formula & symmetry & case & functional & calculated lowest direct band-gap energy E$_{dir}$ [eV] & experiment \\
\hline
MgAl$_{2}$S$_{2}$Se$_{2}$ & I4$_{1}$md & - & DFT-PBE & 1.927 & - \\
thallium gallium oxide (TlGaO$_{2}$) & P4mm & - & rev-vdW-DF2 & 1.447 & - \\
Pb$_{8}$Se$_{7}$Te & C2/m & - & HSEsol & 0.687 & - \\
Y3Al2BN6 & P3m1 & on the lattice of In3Al2BN6 & PW91 & 2.427 & - \\
CsO3Cl & R3m & - & DFT (LDA) & 5.219 & - \\
TlGa3AlP5 & R3m & - & WC & 0.476 & - \\
PbSnSSe & P-6m2 & under 1 GPa & MS2 & 0.895 & - \\
InGa$_{3}$PAs$_{3}$ & Pmm2 & uniaxial strain ε = -1.5% along [010] & HSE03 & 0.821 & - \\
GeSiO4 & I41md & - & GW (G₀W₀@PBE) & 5.057 & - \\
bismuth oxyiodide & - & 2D sheet, uniaxially strained by +3% along a shortest lattice vector & DFT-PBE & 1.825 & - \\
anatase-type tin dioxide & - & - & mBJ & 3.876 & SnO2 (tetragonal, P42/mnm): band gap = 3.6 eV \\
GaAlAsP & Cm & +3% uniaxial strain along [100] & HSE06@PBE & 2.089 & - \\
Zr$_{2}$TiGeO$_{8}$ & Cm & under 20 GPa & DFT (r2SCAN) & 4.093 & - \\
LiAgTa2O6 & R32 & +3% biaxial strain in the (0001) plane & DFT-PBE & 2.087 & - \\
zinc telluride & - & - & SCAN & 1.616 & band gap = 2.2 eV (sphalerite) \\
tin mercury zinc telluride (SnHgZnTe$_{3}$) & P3m1 & - & hybrid DFT (HSE06) & 0.944 & - \\
Al$_{5}$AsSb$_{4}$ & R3m & under biaxial strain of -1% in the (0001) plane & PBE+D4 & 0.470 & - \\
cubic perovskite barium titanate & - & under biaxial strain of -0.8% in the (001) plane & hybrid DFT (HSE06) & 3.171 & unstrained BaTiO3 (Pm-3m): band gap = 3.41 eV (thermal gap from high-temperature equilibrium conductivity (above 600 C), conductivity minimum vs PO2) \\
BiSbTe$_{3}$ & - & 2D sheet & HSE06@PBE & 1.378 & - \\
Hf$_{2}$N$_{2}$O & Cmc2$_{1}$ & - & DFT-PBE & 3.380 & - \\
B3 aluminum phosphide & - & uniaxial strain ε = +1.2% along [110] & DFT (LDA) & 3.130 & unstrained AlP (zincblende, F-43m): smallest direct gap = 3.63 eV (at zone centre, extrapolated to 0 K) \\
AlBiO4 & P3221 & - & DFT-PBE & 1.276 & - \\
cadmium zinc sulfide (CdZnS$_{2}$) & P-4m2 & cell parameters taken from CdZnSe$_{2}$ & DFT-PBEsol & 0.975 & - \\
strontium titanate & Amm2 & uniaxial strain ε = -1.5% along [001] & GW (G₀W₀@LDA) & 4.020 & unstrained SrTiO3 (cubic perovskite, Pm-3m): smallest direct gap = 3.77 eV (single crystal, 300 K, spectroscopic ellipsometry) \\